Computed values

CsCl-type VRu, no spin by r²SCAN => V/N 13 Å^3/atom; vs lab value: VRu (Pm-3m): volume = 13.50 Å³/atom (diffraction)
tetragonal SrRu$_2$Te$_5$ (I4/mcm, tetragonal) by r²SCAN => enthalpy of formation -0.4 eV atom⁻¹
Th2O2S (P-3m1) by r²SCAN => enthalpy of formation -3.2 eV atom⁻¹
trigonal Nb$_8$V$_3$N$_{12}$ (P$\bar{3}$1m, trigonal), double counting: fixed, bands: pbesol, kelvin: 600 by PBEsol+DMFT at 600 K with a fixed double counting, paramagnetic => energy gap from paramagnetic DMFT 0.0 eV, m*/m$_{band}$ (DMFT) 2.73, linear specific-heat coefficient γ (DMFT, per f.u.) 86.0 mJ/(mol K²), largest long-lived local moment of the paramagnet along a single axis from dynamical mean-field theory 1.60 μB, largest DMFT instantaneous local moment m$_{inst}$ along the spin quantisation axis 2.19 μB